At the r2SCAN meta-GGA level, Ba$_2$V$_2$O$_7$ in P$\bar{1}$ shows a net moment of 0.00 μB/atom.
According to r²SCAN+rVV10, Sn$_2$P$_2$Se$_6$ in P2$_1$/c has a density of 4.97 g/cm³, an energy above competing phases of 12 meV/atom and a cohesive energy of 3.32 eV/atom. As measured, it has a density of 5.056 g/cm³ (single crystal, calculated from X-ray cell).
According to PBEsol, HfO2: the (−111) surface of monoclinic HfO2 with 1 O and 4 H added, structure 60bcd6 has an energy from the start of -1.72 eV.
According to r2SCAN meta-GGA, cubic ZrAl$_3$ has a net moment of 0.00 μB/atom.
According to GGA-PBE, the (011) surface of ReIr in Pmma has a surface energy of 3.20 J/m2.
At the a fit to the RPA's screening (on r²SCAN's bands) level, KB3Cl3 in R-3 shows an inverse range of the screening of 1.24 Å⁻¹.
According to HSE06+D3, ZrClF in R$\bar{3}$m has a calculated band gap of 1.88 eV.
At the HSE06 hybrid DFT level, Li$_2$Ca$_3$S$_4$ in C2/c shows a calculated band gap of 4.43 eV.
At the GGA-PBE level, Pd grown at 720 K and 100 ML/s on Pd(100) under a strain of +2% shows a terrace barrier of 0.750 eV.
At the r²SCAN+rVV10 level, BiPtI in P-3m1 shows an energy of formation of -0.24 eV/atom.
At the GGA-PBE level, the (01$\bar{1}$2) surface plane of CsY$_2$Te$_3$ in P$\bar{3}$m1 shows a work function of 2.86 eV.
According to r2SCAN meta-GGA, Cs$_3$MgH$_5$ in P4/mmm has a volume of 22.4 Å³/atom. As measured, Cs3MgH5 (I4/mcm) has a volume of 24.90 Å³/atom (diffraction).
According to r2SCAN meta-GGA, ThNi$_2$Al$_3$ in P6/mmm has an energy of formation of -0.67 eV/atom.
According to an optimally tuned hybrid with spin-orbit coupling, CdSb$_2$O$_6$ in P$\bar{3}$1m has a calculated band gap of 4.31 eV. In the lab, it shows an optical gap of 3.48 eV (at an unstated temperature, from a diffuse-reflectance Tauc plot, on a powder).
At the r2SCAN meta-GGA level, HgSnF6 in R-3 shows a net moment of 0.00 μB/atom.
At the r2SCAN meta-GGA level, Mg$_2$Zr$_2$Nb$_3$B$_{12}$ in R$\bar{3}$m shows a net moment of 0.00 μB/atom.
According to r2SCAN meta-GGA, DyBe$_2$Si$_2$ in I4/mmm has a volume of 14.6 Å³/atom.
According to HSE06, with the vacuum from r²SCAN+rVV10, the (010) surface plane of HgS$_2$O$_7$ in C2/c has an ionisation energy by HSE06 of 10.02 eV and an electron affinity by HSE06 at the most stable face of 6.00 eV.
At the r²SCAN+rVV10 level, Ni3GeTe2 in P63/mmc shows a calculated band gap of 0.00 eV.
At the r2SCAN meta-GGA level, BAs in R3m shows an electronic permittivity by r2SCAN of 9.25.
According to r2SCAN meta-GGA, ZnBe$_2$O$_3$ in Cmc2$_1$ has a shear modulus of 107 GPa and a Young's modulus of 271 GPa.
At the DD-RSH-CAM with spin-orbit coupling level, Na$_2$CdCl$_4$ in Pbam shows a calculated excess of the least direct gap over the band gap by DD-RSH-CAM of 0.03 eV.
At the HSE (33% exact exchange) defect energies in mass action level, GaAs containing 10^17.5 Cd atoms/cm³, grown at 675 °C and anion richness 0.4 (0 = anion-poor, 1 = anion-rich) shows a log10 of the holes per cm³ of 17.42 and a supersaturation of -0.351 eV.
According to r2SCAN meta-GGA, AlH$_3$ in R$\bar{3}$c has a volume of 8.3 Å³/atom. When AlH3 (Pnnm) is measured, the volume is 9.52 Å³/atom (293 K, diffraction).
At the r2SCAN meta-GGA level, KZr$_2$S$_2$ in P$\bar{3}$m1 shows an energy of formation of -1.26 eV/atom.
At the r2SCAN meta-GGA level, Sr$_2$(PO$_4$)I in P2$_1$/c shows a hole self-trapping energy of 0.61 eV and a depth of the self-trapped hole's level of 1.87 eV.
At the DFT-LDA level, AlMoReO$_8$ in P3m1 shows an energy of formation of -2.29 eV/atom.
At the RPBE level, the (121) surface of Tm3Cu4Ge4 in Immm shows an adsorption energy of whole NH3 in RPBE of -0.89 eV.
According to r²SCAN, against HSE06's band edges, interstitial H in SrSnSe2 in Pmn21 has a defect's donor level, below the conduction-band bottom of 0.60 eV, an interstitial hydrogen's acceptor level above the valence-band top of 0.45 eV and a defect's deepest level, from the nearer band edge of 0.45 eV.
According to PBEsol, Al2O3: α-Al2O3 with 1 N added and 3 O removed, in charge state +1, structure eba564 has an energy from the start of -0.10 eV.
At the r2SCAN meta-GGA level, TbMgNi in Cmcm shows an energy of formation of -0.31 eV/atom.
According to r²SCAN ΔSCF with a full core hole, H2N–Si–NH–Si(NH)–F dimers at +0.5% strain has a Si 2p shift of the left atom of 1.24 eV and a Si 2p shift of the right atom of 1.97 eV.